GGA-PBEsol run on Cs2MnF2Br4 (I4/mmm) finished: electron effective mass = 0.78 mₑ
r²SCAN run on CdZnO2 (P3m1), +1% uniaxial strain parallel to [1-100] finished: mean lateral strain ε_lat = -0.367 %
SevenNet-0 (machine-learned potential) run on Au5SnSb (P4/mmm) finished: Voigt–Reuss–Hill shear modulus = 4.51 GPa, E_Hill = 13.31 GPa, second-order elastic constant C11 = 100.3 GPa, second-order elastic constant C12 = 78.35 GPa, second-order elastic constant C13 = 80.06 GPa, second-order elastic constant C33 = 99.49 GPa
r²SCAN run on InGaNSb (P3m1), at 12 gigapascals finished: lattice parameter along the a axis = 3.207 Å, c-axis lattice parameter = 15.92 Å, calculated density = 7.503 g/cc, average nearest-neighbour interatomic distance = 2.264 Å, shortest Ga–neighbor distance in the first coordination shell = 1.874 Å, longest Ga–X distance (X = first-shell neighbor) = 1.959 Å
r²SCAN run on Zr3Ga5 (Pmmm) finished: average volume per atom = 18.0 Å^3/atom
GGA-PBEsol run on Sr4BaS5 (I4/mmm) finished: electron effective mass = 0.42 mₑ
AM05 run on PdIn2 (Fm-3m) finished: average volume per atom = 21.4 Å^3/atom
PET-OMat-S (machine-learned potential) run on Mn2Pt2Ni7 (C2/m) (remark: without LO-TO splitting) finished: ω_max(Γ) = 301 cm^-1
rev-vdW-DF2 run on ZrSeTe (P3m1), -2.4% biaxial strain in the (0001) plane finished: average volume per atom = 26.4 Å^3/atom
PET-OMat-S (machine-learned potential) run on Sc2Rh4ZnAl (R-3m), at the lattice parameters of Sc2Rh4ZnSn finished: Voigt–Reuss–Hill shear modulus = 58.40 GPa, E_Hill = 151.1 GPa, second-order elastic constant C11 = 199.5 GPa, second-order elastic constant C12 = 83.77 GPa, second-order elastic constant C13 = 82.76 GPa, second-order elastic constant C33 = 199.7 GPa
GGA-PBEsol run on Rb2GeBr3Cl2I (Cm), Cm ordering, 60% unlike pairs finished: photon energy at which the absorption coefficient reaches 10 μm⁻¹ = 4.756 eV, spectral reflectance at 589 nm = 11.92 %, index of refraction at 589 nm = 1.980, extinction coefficient at 589 nm = 0.335, index of refraction at 193 nm = 2.247, extinction coefficient at 193 nm = 1.048
GGA-PBEsol run on Ba3RhC3N3 (P63/m), +0.8% uniaxial strain parallel to [11-20] finished: direction-averaged hole mass mh (harmonic mean) = 1.315 mₑ, energy relative to the unstrained structure = 0.212 meV atom⁻¹, stress along the uniaxial loading direction (positive for tension) = 0.509 GPa
GGA-PBEsol run on Ta4MoFe3 (I4/mmm) finished: average volume per atom = 14.5 Å^3/atom
GGA-PBEsol run on PbCdF4 (P4/mmm), at 10 gigapascals finished: average volume per atom = 13.6 Å^3/atom
vdW-DF run on ZrNbSe4 (P2/m) finished: N(E) within ~0.2 eV of EF = 0.468 states/eV per atom
PET-MAD-S 1.6 (machine-learned potential) run on MgHgSeTe (Pmm2) finished: average volume per atom = 31.2 Å^3/atom
MVS run on fcc Ar (Fm-3m) finished: theoretical minimum vertical band gap = 10.36 eV; vs experiment: band gap = 14.2 eV (exciton series limit in absorption and reflection)
EAM (force field) run on NiTi (P31m), -2% uniaxial strain along [0001] (remark: doubtful) finished: average volume per atom = 14.0 Å^3/atom; vs experiment: unstrained NiTi (P21/m): volume = 13.68 Å³/atom (diffraction)
PET-OMat-S (machine-learned potential) run on LaPt2Ge2 (P4/nmm) finished: average volume per atom = 19.8 Å^3/atom
GGA-PBEsol run on Na2O (sodium oxide) (Fd-3m) finished: average volume per atom = 40.9 Å^3/atom; vs experiment: Na2O (Fm-3m): volume = 14.25 Å³/atom (diffraction)
DFT-LDA run on CaGe2S3 (I4/mmm), at the lattice parameters of CaSn2S3 finished: direction-averaged hole mass mh (harmonic mean) = 0.147 mₑ
r²SCAN run on In3Ga2As2Sb3 (Cm) finished: formation energy per atom = -0.28 eV per atom
HSE run on MgZrFeGe2 (C2/m) finished: theoretical Eg = 0.00 eV
HSE run on AgCuIn2S4 (C2) (remark: doubtful: it includes the strain energy of another functional's geometry) finished: ΔE relative to the I-42m configuration = -0.865 meV atom⁻¹
rev-vdW-DF2 run on TiPt2S2Se4 (Cm), at the lattice parameters of ZrPt2S2Se4 finished: direction-averaged hole mass mh (harmonic mean) = 0.643 mₑ
r2SCAN+rVV10 run on Y3CoTe (P21/m) (remark: doubtful: it includes the strain energy of another functional's geometry) finished: formation energy per atom = -0.68 eV per atom
DFT-LDA run on BaSrCo4P8 (P4/mmm), +2% biaxial strain in the (001) plane finished: N(E) within ~0.4 eV of EF = 0.545 states/eV per atom, average in-plane stress (σxx + σyy)/2 (tensile > 0) = 4.523 GPa
PET-OMat-S (machine-learned potential) run on Ru3Ni (P4/mmm) finished: formation energy per atom = 0.15 eV per atom
TPSS run on In4GaAlSb6 (Cm) finished: average volume per atom = 33.7 Å^3/atom
r²SCAN run on Ru2Ga2Ge (P-3m1) finished: calculated density = 8.864 g/cc, average nearest-neighbour interatomic distance = 2.512 Å, lattice parameter along the a axis = 4.163 Å, c-axis lattice parameter = 5.171 Å, avg. NN distance at the Ru site (11 neighbors) = 2.652 Å
PET-OMAD-S (machine-learned potential) run on Ca4In4AsP3 (Pm) finished: average volume per atom = 25.0 Å^3/atom
r2SCAN-L run on Mg3Pd4Al2 (P-3m1) finished: average volume per atom = 15.5 Å^3/atom